DFT results

SrS3 in Aea2, (010) surface, 8.1 Å film; v2-sregTM; electron affinity 3.5 eV
MgFe₆Ge₄ in #166; PBEsol+DMFT; largest lasting moment of a d shell in the paramagnet 1.280 μB; largest instantaneous moment of a d shell 2.061 μB; mass enhancement of the quasiparticles 3.044
Sn5Si7 in Pmm2, neutral Si vacancy (site 5 of 7), 24-atom cell, Sn-rich; DFT (r2SCAN); formation energy 2.7 eV
MgZn₂Se₂Te in #8; DFT (r2SCAN); volume 26 Å³ per atom
RbErO2 in R-3m, (11-20) surface, 5.2 Å film; DFT-PBEsol; largest spin moment on one atom 2.861 μB
Ir4Cu in I4/m; MACE-MPA-0 (machine-learned potential); volume 14 Å³ per atom
CaLaSe₂ in #141; DFT-PBEsol; density of states within about 0.4 eV of the Fermi level 0.389 states/eV per atom
KLi₂LuSb₂ (11-20) surface in #164, 11.5 Å film; r2SCAN+rVV10+SOC (remark: doubtful: it includes the strain energy of another functional's geometry); surface energy 0.6 J/m²
Ti₃Mo in #225; WC; magnetic moment 0.3 μB per atom
KPrTe2 in R-3m; DFT-PBEsol; lattice constant a 4.560 Å; lattice constant c 24.21 Å; density 4.974 g/cm³; mean distance to the nearest neighbour 3.237 Å; shortest distance between two atoms 3.149 Å; vs experimental value: a = 4.597 Å (single crystal, single-crystal X-ray diffraction)
In2Al2NP3 in Pmm2, neutral Al vacancy, 32-atom cell, from the pure elements; hybrid DFT (HSE06) (remark: doubtful: it includes the strain energy of another functional's geometry); formation energy 6.2 eV
Co₅Ga₃Sn₂ in #11; r2SCAN+rVV10 (remark: doubtful: a missing or small moment may come from starting with too little spin, or none); density of states within about 0.4 eV of the Fermi level 0.970 states/eV per atom